First-principles data

[Hartree-Fock] BaSrSc2Se6 in Cm: computed band-gap energy = 8.5 eV
[HISS+SOC] CaAuZn2Sn in Fmm2, orthorhombic: computed band-gap energy = 0.0 eV
[r2SCANh] Al5As2Sb3 in I-4m2, tetragonal, +2% isotropic strain within the (001) plane: computed band-gap energy = 1.5 eV
[B3LYP] zinc indium telluride in I-4, tetragonal: computed band-gap energy = 2.0 eV; vs experiment: band gap = 1.4 eV (indirect, photoconductivity)
[MS2] BaMg2Zn2 in I4/mmm, tetragonal: computed band-gap energy = 0.0 eV
[HSE06 hybrid DFT] Cd2SSe in I41/amd, +1.5% biaxial strain in the (001) plane, other dimensions held: computed band-gap energy = 0.6 eV
[DFT (PBEsol)] Pt9MgAl2 in P-3m1, trigonal, in the Pt9Al2Ga lattice: computed band-gap energy = 0.0 eV
[HSE12] Lu4HfZrN6 in C2/m, monoclinic: computed band-gap energy = 0.0 eV
[RS-DDH] Mg2Cd2Zn2Te5Se in C2, monoclinic: computed band-gap energy = 2.1 eV
[HSE06 hybrid DFT] CaYAgSe3 in Cmcm, orthorhombic: computed band-gap energy = 2.1 eV
[PBEsol+DMFT] MoV2TaC4 in R3m, rhombohedral: computed band-gap energy = 0.0 eV
[HSE06 hybrid DFT] Rh4AgLi in Pmmm, orthorhombic, [010], [001] shear strain component = +1.2%: computed band-gap energy = 0.0 eV
[rev-vdW-DF2] lithium thiogallate in I-42d, tetragonal: computed band-gap energy = 2.8 eV; vs experiment: LiGaS2 (Pna21): band gap = 3.93 eV (300 K, optical absorption)
[HSE06 hybrid DFT] CsKTa2O6 in Fm-3m: computed band-gap energy = 3.4 eV
[HISS] NiAlAs in F-43m: computed band-gap energy = 0.0 eV
[DSH] Cd3PFI2 in Pm, monoclinic: computed band-gap energy = 2.3 eV
[M06-2X] CdAlPSe in R3m, rhombohedral, in the CdAlAsSe lattice: computed band-gap energy = 4.3 eV
[r2SCAN+SOC] WC-type ZrS in P-6m2, +1% biaxial strain in the (10-10) plane: computed band-gap energy = 0.0 eV; vs experiment: unstrained ZrS (NaCl type, Fm-3m): band gap = 0 eV (a metal, no gap)
[r2SCAN meta-GGA] MgZn2In2O6 in R3m, rhombohedral: computed band-gap energy = 1.0 eV
[HSE06 hybrid DFT] Ta2MoO8 in Cmm2, orthorhombic: computed band-gap energy = 2.5 eV
[PBEsol+DMFT] manganese ditelluride in P-3m1, trigonal: computed band-gap energy = 0.0 eV
[HSE06 hybrid DFT] InAl3AsSb3 in Cm, monoclinic, +2% isotropic strain within the (001) plane: computed band-gap energy = 0.9 eV
[HSE06 hybrid DFT] KRb2BP2 in I4/mmm, tetragonal: computed band-gap energy = 1.8 eV
[HSE06 hybrid DFT] Ag2CdO4 in I41/a: computed band-gap energy = 2.1 eV